DFT results

Task: estimate the rev-vdW-DF2 result for 3R-WS2.
Answer: hole effective mass (harmonic mean over directions) 0.676 m_e
Measurements on WS2 (single layer, P63/mmc) find a hole mass of 0.4 m_e (monolayer, film, 110 K, ARPES).

Task: estimate the r2SCAN+D3(BJ) result for a 2D sheet of β-InSe [P6_3/mmc, No. 194] (N = 2 layers) (remark: doubtful).
Answer: hole effective mass (harmonic mean over directions) 3.405 m_e

Q: What does r²SCAN give for ordered CsBr0.5Cl0.5 [Fm-3m, No. 225] (remark: doubtful)?
A: The hole effective mass (harmonic mean over directions) is 1.359 m_e.

Task: estimate the LAK result for Bi1 Nb1 O4 [I4_1/amd, No. 141].
Answer: hole effective mass (harmonic mean over directions) 0.708 m_e

Task: estimate the DFT-LDA result for O6 Pb2 S1 Se1 [Pm, No. 6].
Answer: hole effective mass (harmonic mean over directions) 2.028 m_e and mixing energy relative to PbSO3 and PbSeO3 in the P21/m structure -0.275 meV per atom

Q: What does PBE+D3(BJ) give for a 2D sheet of Hf1 S1 Se1 [Cm, No. 8] (N = 2 layers)?
A: The hole effective mass (harmonic mean over directions) is 0.198 m_e.

Task: estimate the r2SCAN+rVV10 result for PbSnSTe [R3m] (remark: doubtful: the gap is so narrow that the bands may be inverted).
Answer: hole effective mass (harmonic mean over directions) 0.080 m_e

Q: What does GGA-PBEsol give for Ba4 Hf1 S12 Zr3 [P-1, No. 2]?
A: The hole effective mass (harmonic mean over directions) is 0.342 m_e and the mixing energy relative to BaZrS3 and BaHfS3 in the Pnma structure is -0.068 meV per atom.

Task: estimate the mBJ result for Al8 As2 P3 Sb3 [Pm, No. 6].
Answer: hole effective mass (harmonic mean over directions) 0.304 m_e

Q: What does GGA-PBEsol give for ordered Cs0.5K0.5F [P4/mmm, No. 123] (remark: doubtful)?
A: The hole effective mass (harmonic mean over directions) is 1.506 m_e.

Task: estimate the PBE+D3(BJ) result for ordered Mg0.5Cd0.5I2 [P2_1/m, No. 11] (remark: doubtful).
Answer: hole effective mass (harmonic mean over directions) 1.465 m_e

Q: What does optB88-vdW give for a 2D sheet of ordered MoS1.5Se0.5 [P2_1/m, No. 11] (N = 2 layers)?
A: The hole effective mass (harmonic mean over directions) is 0.983 m_e.